DFT results

We ran DFT-r2SCAN on MoAlC (space group No. 129) (constrained to the NbAlC lattice) and found that its average nearest-neighbor distance ⟨dNN⟩ is 2.032 Å and its mean Mo-site bond distance (CN = 5) is 2.212 Å. When WMoC2 (space group P-6) is calculated with MS-PBEl, the formation enthalpy is 0.20 eV atom⁻¹. We ran WC on In5AlN3P3 (space group No. 156) and found that its computed Eg is 0.00 eV. When LaAgCdP2 (space group No. 156) is calculated with DFT-PBEsol (remark: doubtful), the total (electronic + ionic) dielectric constant is 26.8. When MgHfAuZn (space group No. 216) is calculated with DFT-PBEsol, the wavenumber of the lowest-lying optical phonon at the Brillouin zone centre (negative if imaginary) is 99.05 cm⁻¹. When chalcopyrite AgGaS2 (space group No. 122) (-3% isotropic strain within the (001) plane) is calculated with DFT-r2SCAN (remark: without LO-TO splitting), the highest phonon wavenumber at q = 0 (without LO–TO splitting) is 366 cm⁻¹. As measured, unstrained AgGaS2 (I-42d) has a highest zone-centre phonon of 368 cm⁻¹ (a transverse E mode). We ran DFT-r2SCAN on ScIrRhGa (space group F-43m) (on the lattice of ScIrCoGa) (remark: without LO-TO splitting) and found that its highest phonon wavenumber at q = 0 (without LO–TO splitting) is 305 cm⁻¹. We ran LAK on FeMo3Al2 (space group No. 156) (remark: not the ground state; doubtful) and found that its density of states within about 0.4 eV of the Fermi energy is 0.521 states/eV per atom, its spin polarization around the Fermi energy is 5.65 % and its largest on-site spin moment is 2.855 μB. When Bi3AlO (space group Pm-3m) is calculated with TPSS, the density of states within about 0.2 eV of the Fermi energy is 0.635 states/eV per atom. When VW2S4 (space group No. 12) is calculated with DFT-PBEsol, the formation enthalpy is -0.75 eV atom⁻¹. When CsRbLi2Te2 (space group No. 99) is calculated with PET-OMat-S (machine-learned potential), the Hill-averaged shear modulus GH is 9.32 GPa, the E_Hill is 23.41 GPa, the C11 is 32.19 GPa, the C12 is 8.98 GPa, the C13 is 10.22 GPa and the C33 is 22.26 GPa. When Y2LuAlO (space group P4/mmm) is calculated with MACE-MPA-0 (machine-learned potential), the highest zone-center phonon frequency of the computed cell is 361.3 cm⁻¹. When HfZrTiS6 (space group No. 156) is calculated with r²SCAN+D3(BJ), the direction-averaged hole mass mh (harmonic mean) is 0.776 m0, the Hill-averaged shear modulus GH is 27.74 GPa, the E_Hill is 67.41 GPa, the C11 is 148.8 GPa and the C12 is 28.96 GPa. When AuS2I (space group No. 20) is calculated with BEEF-vdW, the formation enthalpy is -0.12 eV atom⁻¹. We ran rVV10 on MoV2S6 (space group No. 148) (ε_[11-20] = +1.6%, uniaxial) and found that its density of states within about 0.2 eV of the Fermi energy is 0.672 states/eV per atom, its strain energy is 2.126 meV per atom and its σ (uniaxial, tension positive) is 2.248 GPa. We ran PET-OMat-S (machine-learned potential) on TaCrSiC3 (space group No. 156) and found that its volume is 11.8 Å3/atom.